DFT results

## In8N5P3 in P3m1, trigonal
HISS results
volume: 18.4 Å³/atom

## Au3S2Te2V in Cmm2, orthorhombic
DFT-PBEsol results
volume: 26.3 Å³/atom

## Co8Cr in I4/mmm, tetragonal
DFT-PBEsol results
remark: doubtful
volume: 10.4 Å³/atom

## chalcopyrite zinc silicon arsenide in I-42d, tetragonal, at 1 GPa
DFT-PBEsol results
volume: 21.0 Å³/atom

## A15 AuNb3, -1.5% biaxial strain in the (111) plane
DFT-HSE06 results
volume: 17.4 Å³/atom
expt.: unstrained AuNb3 (Pm-3n): volume 17.66 Å³/atom (diffraction)

## B3P2Sb in P3m1, trigonal
DFT-PBEsol results
volume: 13.6 Å³/atom

## HfIr3 in Pm-3m
MACE-MPA-0 (machine-learned potential) results
volume: 15.7 Å³/atom
expt.: volume 15.23 Å³/atom (diffraction)

## MgMoN2 in P63/mmc, hexagonal, +4.5% biaxial strain in the (10-10) plane
PET-OMAD-S (machine-learned potential) results
volume: 10.3 Å³/atom
expt.: unstrained MgMoN2 (P63/mmc): volume 9.68 Å³/atom (298 K, diffraction)

## Ge2Si3 in R3m, rhombohedral
PET-MAD-S 1.6 (machine-learned potential) results
volume: 21.1 Å³/atom

## Al2BiSb in I-42d, tetragonal
PET-MAD-S 1.6 (machine-learned potential) results
volume: 30.9 Å³/atom

## BaCdSr3Zn in Amm2, orthorhombic
DFT-PBEsol results
volume: 38.1 Å³/atom

## CdS3Zn2 in I-4m2, tetragonal, +3% biaxial strain in the (001) plane
Stillinger-Weber (force field) results
volume: 21.9 Å³/atom

## Si9Sn in Imm2, orthorhombic
DFT (LDA) results
volume: 20.8 Å³/atom

## CsScCdBr6 in P312
DFT (LDA) results
volume: 35.5 Å³/atom

## zeta′-Au5Sn, at 20 GPa
DFT-r2SCAN results
volume: 16.5 Å³/atom
expt.: Au5Sn (R32) at ambient pressure: volume 17.88 Å³/atom (diffraction)

## Cd4S3Te in Pmn21, orthorhombic
PBEsol+D3(BJ) results
volume: 26.4 Å³/atom

## MnSnF6 in Fm-3m
TPSS results
remark: not the ground state
volume: 17.2 Å³/atom
expt.: MnSnF6 (R-3): volume 14.93 Å³/atom (diffraction)

## MgZnZr in P4/nmm, tetragonal
HSEsol results
volume: 19.3 Å³/atom

## Y2ZnIn in Fm-3m
DFT-PBEsol results
volume: 23.8 Å³/atom

## InGa4PAs4 in R3m, -0.75% biaxial strain in the (0001) plane
DFT-r2SCAN results
volume: 23.1 Å³/atom

## Ag4CaP2 in Cmmm, orthorhombic, at 10 GPa
HISS results
volume: 16.8 Å³/atom

## quaternary Heusler CoCrFeGa
optB86b-vdW results
remark: doubtful
volume: 11.7 Å³/atom

## CuGaPdTi in F-43m, cubic
DFT-HSE06 results
volume: 14.2 Å³/atom

## NTaZr in P4/nmm, tetragonal
DFT-PBEsol results
volume: 14.5 Å³/atom

## AlHO3Sr2 in I4mm, tetragonal
r²SCAN+rVV10 results
volume: 12.8 Å³/atom

## Al3BSb4 in Pmm2, orthorhombic
DFT-PBEsol results
volume: 26.2 Å³/atom

## C4Ta3Zr in P-6m2, hexagonal
PET-MAD-S 1.6 (machine-learned potential) results
volume: 11.6 Å³/atom

## VFe4AlSi2 in R-3m
PET-OMat-S (machine-learned potential) results
volume: 11.0 Å³/atom

## CClN in Pmmn, orthorhombic, at 3 GPa
PET-OMAD-S+D3(BJ) (machine-learned potential) results
volume: 15.4 Å³/atom
expt.: CClN (Pmmn) at ambient pressure: volume 21.63 Å³/atom (diffraction)

## B2 CuPd, at 8 GPa
DFT-PBEsol results
volume: 12.5 Å³/atom
expt.: CuPd (Pm-3m) at ambient pressure: volume 13.34 Å³/atom (diffraction)

## GePbS3SeSn2 in Pm, monoclinic
PET-OMAD-S (machine-learned potential) results
volume: 24.3 Å³/atom

## AsB4PSb2 in Pmm2, orthorhombic
PET-OMat-S (machine-learned potential) results
volume: 15.5 Å³/atom